Simulation summary

At the r2SCAN level, BaPdCl4 (#60) shows a volume per atom of 27.4 Å³ per atom. Measurements on it find a volume of 27.02 Å³/atom (diffraction).
At the HSE06 level, Nb4W5 (#139) shows a volume per atom of 16.5 Å³ per atom.
According to MACE-MPA-0 (machine-learned potential), CrCo3 (#194) has a volume per atom of 10.7 Å³ per atom.
According to r2SCAN, Ge3C (Imm2) has a volume per atom of 17.2 Å³ per atom.
According to PET-MAD-S 1.6 (machine-learned potential), CdHg4SeTe4 (P1) has a volume per atom of 34.2 Å³ per atom.
At the EAM (force field) level, Pd4Cu (Fmmm) shows a volume per atom of 14.2 Å³ per atom.
At the r2SCAN level, Co2Ag3Cu (P3m1) shows a volume per atom of 14.4 Å³ per atom.
At the PET-OMAD-S (machine-learned potential) level, Pt4ZnAu3 (#42) shows a volume per atom of 15.5 Å³ per atom.